First-principles data

Mg2Zn3Se3Te2 in R3m
functional: PBEsol
stiffness matrix element C13: 31.68 GPa
stiffness matrix element C33: 91.64 GPa
stiffness matrix element C44: 14.37 GPa
Poisson's ratio (Voigt–Reuss–Hill average): 0.332
polycrystalline longitudinal elastic wave velocity vl: 4.011 km/s
polycrystalline transverse sound velocity: 2.010 km/s

PtPd5GeSi2 in Amm2
functional: SOGGA11
formation energy: -0.6 eV atom⁻¹

KRbAg2O4 in Amm2
functional: r2SCAN
a: 5.931 angstrom
b lattice parameter: 4.388 angstrom
c: 12.30 angstrom
crystallographic density Dx: 4.193 g/cc
average nearest-neighbor distance: 2.182 angstrom
shortest center-to-vertex distance in the O coordination polyhedron: 1.993 angstrom

AlN in Fm-3m
functional: PET-OMAD-S+D3(BJ) (machine-learned potential)
mean atomic volume: 8 Å³/atom
measured: AlN (P63mc): volume 10.43 Å³/atom (diffraction)